Computed values

Cd5Zn3Se8 [Cm], neutral Cd vacancy (site 4 of 5), 32-atom cell, from the pure elements | LDA (remark: doubtful: it includes the strain energy of another functional's geometry) | energy of formation 3.3 eV
rhombohedral Ti2Au2C [R-3m] | LDA | computed E_gap 0.0 eV
Cu8Si3Ge [I4mm] | r²SCAN | DOS within ~0.4 eV of E_F 0.311 states/eV per atom | enthalpy of mixing ΔH_mix from the P4/nmm end members Cu2Ge and Cu2Si 3.844 meV per atom
orthorhombic Mn4RuCo3 [Pmmm] | GGA-PBEsol | unit-cell edge length a 2.842 Å | unit-cell edge length b 4.042 Å | c-axis lattice parameter 8.060 Å
tetragonal Ti3Cu4In [P4/mmm], neutral In vacancy (V_In), 32-atom cell, from the pure elements | r²SCAN+D3(BJ)-ATM | energy of formation 2.5 eV
hexagonal Y6RuSb2 [P-62m] | GGA-PBEsol | computed E_gap 0.0 eV
Cu2ZnSiSe4 [Pmn21], As substituting for Si, 1 in 4 | r²SCAN | substitution energy 1.8 eV
monoclinic Ga7AlP7As [Cm] | r²SCAN | unit-cell edge length a 25.40 Å | unit-cell edge length b 3.877 Å | c-axis lattice parameter 6.715 Å
orthorhombic FeCoB2 [Amm2] | PET-OMat-S (machine-learned potential) | bulk modulus B 281 GPa
monoclinic WMoS4 [Pc] | GLLB-SC (remark: doubtful) | CBM effective mass 0.68 m₀
(11-20)-oriented corundum-type V2O3 surface [R-3c], 4.8 Å film | HSE (remark: doubtful) | computed E_gap 0.2 eV; vs experimental value: bulk V2O3 (C2/c): band gap 0.6 eV (at an unstated temperature)
(100)-oriented tetragonal Sr2CuO2ClI surface [I4mm], 7.9 Å film | GGA-PBEsol | DOS within ~0.2 eV of E_F 0.223 states/eV per atom
orthorhombic InGa5As4Sb2 [Pmm2], Zn-for-Ga substitution (Zn_Ga) (site 3 of 5), 1 in 10 | SOGGA11 | substitution energy 0.2 eV
K2MgZrSe4 [P2/m] | GW (G0W0@r²SCAN) | computed E_gap 2.1 eV
AuCuIn2Te4 [I-4], Cd substituting for In (site 1 of 2), 25% Cd | optB86b-vdW | computed energy of the lowest unoccupied state relative to the highest occupied state 0.000 eV
hexagonal Zr4C2SbS [P-6m2], neutral S vacancy (V_S), 32-atom cell | HSE | DOS within ~0.4 eV of E_F 0.335 states/eV per atom
monoclinic Hf3PtS4Te4 [P2/m], sheet, 2 layers | LDA (remark: doubtful) | work function φ 5.2 eV
YRuAl11 [C2/m], Lu substituting for Y, 1 in 4 | GGA-PBEsol | substitution energy 0.4 eV
cubic TaNbW2 [Fm-3m] | HSE | computed E_gap 0.0 eV
(001)-oriented monoclinic WP4 surface [C2/c], 10.9 Å film | GGA-PBEsol | surface energy σ 1.2 J m⁻²
Cd7S3SeTe3 [Cm], Bi substituting for Te (site 1 of 3), 1 in 9 | HSE (remark: doubtful) | total spin magnetic moment of the cell 0.000 μB | highest spin moment of any atom 0.000 μB
(100)-oriented tetragonal Ba4LaO5 surface [I4], 12.8 Å film | HSE (remark: doubtful: it includes the strain energy of another functional's geometry) | surface energy σ 0.4 J m⁻²
chalcopyrite-type ZnGeP2, W-for-Ge substitution (W_Ge), 1 in 10 | HSE | computed energy of the lowest unoccupied state relative to the highest occupied state 0.831 eV
tetragonal Mg4PbP2As2 [P4/mmm], neutral Pb vacancy (V_Pb), 36-atom cell | LDA | DOS within ~0.4 eV of E_F 0.528 states/eV per atom